PBEsol predicts that LaYPt₂ (Amm2, no. 38) has a minimum optical phonon frequency ω_min at the Γ point (imaginary modes negative) of 66.96 cm^-1. r2SCAN+rVV10 predicts that a (100)-oriented surface of NbNi₄ (Imma, no. 74) (7.6 Å slab) has a surface energy σ of 2.81 J/m^2. PET-OMAD-S (machine-learned potential) gives a neutral Va_Zn center in Pd₂AgZn (Fm-3m, no. 225) (32-atom simulation cell, with respect to the elemental phases) an energy of formation of 2.61 eV. HSE06 predicts that a (11-20)-oriented surface of ordered In₀.₄Ga₀.₆P₀.₂Sb₀.₈ (R3m, no. 160) (6.5 Å slab) (remark: doubtful: it includes the strain energy of another functional's geometry) has a surface energy σ of 0.43 J/m^2. r2SCAN gives MoPO4 (Cmcm) (remark: not the ground state) a max. atomic spin moment ms of 1.988 μB. optB86b-vdW gives a Si_Ga center (site 7 of 7) in Ga₇P₄As₃ (Cm, no. 8) (1 out of 14) (remark: doubtful: it includes the strain energy of another functional's geometry) a substitutional energy of 1.32 eV. PET-MAD-S 1.6 (machine-learned potential) gives Ti₂TaGe (P4/mmm, no. 123) a minimum optical phonon frequency ω_min at the Γ point (imaginary modes negative) of 142.9 cm^-1. HSE06 gives I substituting for Se in Y3Sb2Se (P-3m1) (1 in 4) a substitutional energy of 2.40 eV. PBEsol+D3(BJ) gives a (110)-oriented surface of La₂OSe₂ (Cmc2₁, no. 36) (12.0 Å slab) a conduction band minimum below the vacuum level of 3.28 eV. r2SCAN gives a Sn_Nb center in cation-ordered rock-salt lithium orthoniobate (1 out of 4) a total spin moment ms of the cell of 1 μB and a max. atomic spin moment ms of 0.194 μB. In the lab, CsO4I (Pnma) shows a volume of 21.20 Å³/atom (diffraction). HSE06 predicts that CsO4I (I41/amd) has an average volume per atom of 23.1 Å^3/atom. PET-OMAD-S (machine-learned potential) predicts that a neutral Laᵢ center in La₃IrPd₂Sn₃ (P-62m, no. 189) (27-atom simulation cell, with respect to the elemental phases) (remark: doubtful: the cell's symmetry or starting geometry may have kept it from a lower structure) has an energy of formation of 3.93 eV. HISS gives Cu₄Zn₃ (I4/mmm, no. 139) an average DOS within approximately ±0.4 eV of the Fermi level of 0.199 states/eV per atom. r2SCAN predicts that a (11-20)-oriented surface of ordered Mg₀.₅Cd₀.₅S₀.₅Te₀.₅ (R3m, no. 160) (6.5 Å slab) has a theoretical Eg^dir of 2.288 eV. MEAM (force field) gives Ti3Pd4 (I4/mmm) a minimum optical phonon frequency ω_min at the Γ point (imaginary modes negative) of 90.11 cm^-1. PBEsol predicts that a (100)-oriented surface of CoNi₂Si₆ (C2/m, no. 12) (3.8 Å slab) has a surface energy σ of 1.66 J/m^2. GAM gives a neutral Va_Pd center (site 5 of 5) in Pd₁₂In₃Sn (P4/mmm, no. 123) (32-atom simulation cell, with respect to the elemental phases) (remark: doubtful: it includes the strain energy of another functional's geometry) an energy of formation of 1.37 eV. PBE0 predicts that Zr2Pt2GeSi (R3m) has a theoretical E_gap of 2.34 eV. rev-vdW-DF2 gives the (010) surface of AuSn3Sb (P21/c) (4.5 Å film) a WF of 4.43 eV. LDA gives a (001)-oriented surface of Cs₂ZrCl₄Br₂ (C2/m, no. 12) (12.2 Å slab) a conduction band minimum below the vacuum level of 3.45 eV. LDA predicts that a (10-11)-oriented surface of MgCrO₃ (R-3, no. 148) (8.2 Å slab) has a magnetic moment per atom of 0.40 Bohr magnetons per atom. EAM (force field) gives L12 Fe₃Ni (Pm-3m, no. 221) a bulk modulus B0 of 207 GPa. PBEsol predicts that PdCuZn₂ (Fm-3m, no. 225) has an average DOS within approximately ±0.4 eV of the Fermi level of 0.313 states/eV per atom. r2SCAN gives a (101)-oriented surface of Hf₅Fe₄Zn (P4/mmm, no. 123) (12.2 Å slab) an average DOS within approximately ±0.2 eV of the Fermi level of 0.626 states/eV per atom. HSE06 predicts that a (11-20)-oriented surface of Ni₂AgCuAl₆ (P3m1, no. 156) (8.2 Å slab) (remark: doubtful: it includes the strain energy of another functional's geometry) has a surface energy σ of 1.31 J/m^2. PET-MAD-S 1.6 (machine-learned potential) predicts that a neutral Au_As center in ordered CaAuAs₀.₅Sb₀.₅ (P3m1, no. 156) (24-atom simulation cell, with respect to the elemental phases) has an energy of formation of 0.86 eV. r2SCAN predicts that a Sb_Ge center (9-fold site) in Zr₅Ge₃ (Fmmm, no. 69) (1 out of 12) has an average DOS within approximately ±0.4 eV of the Fermi level of 0.842 states/eV per atom. PBEsol predicts that Ta5Ru6Ni (Immm) (remark: without LO-TO splitting) has a highest phonon wavenumber at q = 0 (without LO–TO splitting) of 229 cm^-1. r2SCAN gives Zr₄GaB (P4/mcc, no. 124) a length of lattice vector a of 6.405 angstrom, a lattice constant c of 5.398 angstrom, a crystallographic density Dx of 6.682 g/cm3, an average nearest-neighbor distance ⟨dNN⟩ of 2.646 angstrom and a mean separation ⟨d⟩ between boron and its 10 closest neighbors of 2.648 angstrom. r2SCAN gives a Fe_Pd center in Mg₃Pd₃In (R-3m, no. 166) (1 out of 12) a length of lattice vector a of 8.960 angstrom, a lattice constant c of 5.487 angstrom, a ⟨d⟩ from the doped site to its 8 NNs of 2.757 angstrom and a change in cell volume per atom of 0.137 %. r2SCAN+rVV10 gives the (11-20) surface of ZnHfN2 (P3m1) (4.8 Å film) a surface energy σ of 2.09 J/m^2. HSE06 predicts that a (100)-oriented surface of Ta₃W₂Mo (P2/m, no. 10) (5.6 Å slab) has a theoretical E_gap of 0.00 eV.